Simulation summary

| Crystal | Symmetry | expt. | Method | Result |
|---|---|---|---|---|
| tetragonal RbGeO | I4/mmm | - | mTASK | electronic density of states near the Fermi level (within about 0.2 eV) 0.157 states/eV per atom |
| cubic Ir₂U | Fd-3m | Debye temperature 227 K (polycrystal, calorimetric, T^3 term of the specific heat) | PBEsol+D3(BJ) | elastic stiffness coefficient c44 135.0 GPa; largest single-site spin moment (m_max) 0.965 μB; isotropic Poisson ratio (VRH) 0.318; longitudinal acoustic velocity (polycrystalline average) 4.573 km s⁻¹; transverse sound velocity vt of the polycrystalline aggregate 2.361 km s⁻¹; Debye temperature (elastic) 308.4 K |